Simulation summary

Within GFN1-xTB (tight binding), InGaN2 (P3m1) is found to have a cell volume per atom of 15.0 A^3/atom.
When unstrained BN (P63/mmc) is measured, the volume is 9.04 Å³/atom (diffraction). h-BN (-1% equibiaxial strain in (0001)) was studied in rev-vdW-DF2, where its cell volume per atom equals 8.8 A^3/atom.
Within PET-OMat-S (machine-learned potential), rhombohedral Sb2FeGaO6 (R3) (-1% equibiaxial strain in (0001)) is found to have a cell volume per atom of 13.1 A^3/atom.
tetragonal Ru2LaKO6 (P4/mmm) (+2.4% uniaxial deformation along [001]) was studied in DFT-PBE, where its cell volume per atom equals 12.5 A^3/atom.
In experiments on Ag2SrSi2 (I4/mmm), the volume is 20.11 Å³/atom (diffraction). Within PET-OMAD-S (machine-learned potential), tetragonal Ag2SrSi2 (I4/mmm) is found to have a cell volume per atom of 19.5 A^3/atom.
Within DFT (r2SCAN), rhombohedral Al2Cu5Pt (R-3m) is found to have a cell volume per atom of 12.6 A^3/atom.
Within MACE-MPA-0 (machine-learned potential), monoclinic Si2TeO3 (C2) is found to have a cell volume per atom of 19.0 A^3/atom.
In experiments on unstrained Ag (P63/mmc), the volume is 17.81 Å³/atom (diffraction). hcp Ag (-1% equibiaxial strain in (0001)) was studied in DFT (r2SCAN), where its cell volume per atom equals 17.2 A^3/atom.
Within DFT-PBEsol, tetragonal TaScC2 (P4/mmm) is found to have a cell volume per atom of 11.3 A^3/atom.
Experimentally, CuCl (P63mc) has a volume of 21.25 Å³/atom (diffraction). wurtzite CuCl was studied in PW91, where its cell volume per atom equals 19.9 A^3/atom.
Ta2VN3 (P-6) was studied in PW91, where its cell volume per atom equals 10.9 A^3/atom.
orthorhombic AuCuBrI (Pmm2) (under an applied pressure of 6 GPa) was studied in DFT-PBEsol, where its cell volume per atom equals 24.5 A^3/atom.
RbNi2As2 (I4/mmm) was studied in DFT-PBE, where its cell volume per atom equals 22.2 A^3/atom.
Within PET-OMat-S (machine-learned potential), trigonal Sn2CdAu (P-3m1) (-3% equibiaxial strain in (10-10)) is found to have a cell volume per atom of 26.0 A^3/atom.
Within SevenNet-0 (machine-learned potential), monoclinic AlYLa2O6 (C2/m) is found to have a cell volume per atom of 13.4 A^3/atom.
Within rev-vdW-DF2, trigonal Zr2HfS6 (P-3m1) (-4.5% equibiaxial strain in (0001)) is found to have a cell volume per atom of 19.6 A^3/atom.
Within DFT-PBE, monoclinic Cu3CdO4 (Pm) is found to have a cell volume per atom of 12.5 A^3/atom.
rock-salt MgSe (Fm-3m) was studied in DFT-PBE, where its cell volume per atom equals 20.9 A^3/atom.
Within DFT-PBE, hexagonal AlBi2ScO6 (P-6m2) is found to have a cell volume per atom of 14.1 A^3/atom.
monoclinic Ga3InP2Sb2 (Pm) was studied in DFT-PBE, where its cell volume per atom equals 26.5 A^3/atom.
Within PBE+D3(BJ), InGaSSe (P3m1) (+1.2% biaxial strain in the (0001) plane) is found to have a cell volume per atom of 25.6 A^3/atom.
Within SCAN, tetragonal SnSiGe2 (I-42d) (-3% equibiaxial strain in (001)) is found to have a cell volume per atom of 23.7 A^3/atom.
CuAu-ordered GaInP2 was studied in SevenNet-l3i5+D3(BJ) (machine-learned potential), where its cell volume per atom equals 22.7 A^3/atom.
Within DFT-PBEsol, tetragonal SnTiBa2O6 (P4/mmm) (+2% uniaxial deformation along [100]) is found to have a cell volume per atom of 13.5 A^3/atom.